DFT results

[B3PW91] baddeleyite-type NbNO (space group No. 14): calculated E_gap = 3.11 eV; vs measured: NbNO (P21/c): band gap = 2.1 eV (film)
[PET-MAD-S 1.6 (machine-learned potential)] trigonal In2Ag2MgLa (space group No. 164) (remark: without LO-TO splitting): ω_max(Γ) = 184 cm-1
[mTASK] orthorhombic In3SbP2As2 (space group No. 38), with the lattice vectors of In3GaP2As2: mean density of states in a window of roughly ±0.2 eV centred on EF = 0.186 states/eV per atom
[r²SCAN] monoclinic In4YLa3O12 (space group No. 6): density = 6.963 g/cm^3, mean nearest-neighbour (NN) spacing = 2.198 Å, lattice parameter a = 5.670 Å, b lattice parameter = 8.217 Å, c-axis length = 5.923 Å, angle β between the conventional lattice vectors a and c = 90.06 °
[PBEsol] LuC3O6H3 (space group R3m): static dielectric constant κ = 7.7
[HSE06] rhombohedral Ag2LaMg (space group No. 166): Debye temperature derived from elastic moduli = 205.7 K
[r²SCAN] tetragonal Mg4Rb2KCsP4 (space group No. 107), +2% equibiaxial strain in (100), other strain components zero (remark: without LO-TO splitting): ω_max(Γ) = 332 cm-1
[HISS] monoclinic Au4MnHf (space group No. 12), +3% [010]/[100] shear strain: calculated E_gap = 0.00 eV
[PBEsol+DMFT] tetragonal MnKCsF2Cl4 (space group No. 119): largest screened d-shell local moment in the paramagnetic phase = 3.142 μ_B, largest instantaneous d-shell magnetic moment = 3.334 μ_B
[WC] tetragonal InLiNa2I4 (space group No. 139): bulk elastic modulus = 19 GPa
[r2SCAN+D3(BJ)] rhombohedral Te2Se (space group No. 160), (0001)-plane biaxial strain: -1.2%: E(ε) − E(0) = 2.314 meV per atom, half-trace of the in-plane stress tensor (compression negative) = -0.995 GPa
[r²SCAN] Cu2CdGeS4 (space group I-42m): heat of formation = -0.53 eV/atom
[HSE06] W3V2C5 (space group P-6m2) (remark: without LO-TO splitting): ω_max(Γ) = 765 cm-1
[AM05] InAlPSb (space group Pmm2): volume per atom = 27.5 Å³/atom
[r²SCAN] Sc2BiSe (space group R-3m): softest optical mode frequency at q = 0 (negative if unstable) = 119.4 cm-1
[r²SCAN] orthorhombic SnAgCuBaGe (space group No. 44) (remark: doubtful: the cell is unstable against strain in DFT): shear modulus (VRH average) = 27.05 GPa, Young's modulus (Voigt–Reuss–Hill average) = 70.86 GPa, Hill-averaged Poisson ratio = 0.310, longitudinal sound velocity vl (polycrystalline) = 3.728 km s⁻¹, vt (polycrystal) = 1.957 km s⁻¹, Debye temperature derived from elastic moduli = 227.5 K
[AM05] trigonal Ga4N3As (space group No. 156), +3% equibiaxial strain in (10-10), other strain components zero: mean density of states in a window of roughly ±0.2 eV centred on EF = 0.105 states/eV per atom
[r²SCAN] epsilon-Ti2N (space group No. 136), (110)-plane biaxial strain: -3%: mean density of states in a window of roughly ±0.2 eV centred on EF = 0.436 states/eV per atom, E(ε) − E(0) = 37.75 meV per atom, half-trace of the in-plane stress tensor (compression negative) = -17.26 GPa
[LDA] InTi2C MAX phase: volume per atom = 14.3 Å³/atom
[HSE06] monoclinic VTiS3Se (space group No. 8): magnetization M = 0.19 μ_B/atom
[HSE06] rhombohedral ZnNa4As2 (space group No. 166), (0001)-plane biaxial strain: -1.6%: volume per atom = 26.5 Å³/atom
[MS2] hexagonal BeKAs (space group No. 187), with the lattice vectors of KBeP: calculated minimum direct band gap = 1.416 eV
[GW (G0W0@HSE06)] trigonal ZnO (space group No. 156), (0001)-plane biaxial strain: -1.2%: calculated E_gap = 2.98 eV; vs measured: unstrained ZnO (phase not stated): band gap = 3.4 eV (bulk, experimental value)
[LDA] ZrCuSn (space group P63mc): softest optical mode frequency at q = 0 (negative if unstable) = 95.26 cm-1
[r²SCAN] cubic OsBaO3, 4 GPa: lattice parameter a = 3.988 Å, density = 9.829 g/cm^3, mean nearest-neighbour (NN) spacing = 2.159 Å, shortest bond length from O to its first coordination sphere = 1.994 Å, first-shell O bond distance (max.) = 1.994 Å, relative volume change = -1.885 %; vs measured: OsBaO3 (Pm-3m) at ambient pressure: a = 4.026 Å (polycrystal)
[vdW-DF2] monoclinic V2SrBaO7 (space group No. 5): heat of formation = -3.17 eV/atom
[HSE06] delafossite YCuO2 (space group R-3m): calculated E_gap = 3.93 eV; vs measured: YCuO2 (phase not stated): optical gap = 3.5 eV
[LDA] cubic AgCuSrBa (space group No. 216): mean density of states in a window of roughly ±0.2 eV centred on EF = 0.732 states/eV per atom, mean Fermi velocity ⟨vF⟩ = 4.868 10⁵ m/s
[PET-OMat-S (machine-learned potential)] GaBNSb (space group P3m1): softest optical mode frequency at q = 0 (negative if unstable) = 71.18 cm-1
[r²SCAN] tetragonal Pd5MgAs (space group No. 123): softest optical mode frequency at q = 0 (negative if unstable) = 90.00 cm-1
[LDA] orthorhombic TiSi3C4 (space group No. 25) (remark: doubtful: it includes the strain energy of another functional's geometry): heat of formation = -0.13 eV/atom
[HSE06] orthorhombic Ag4SrBaGe2Si2 (space group No. 38): volume per atom = 21.8 Å³/atom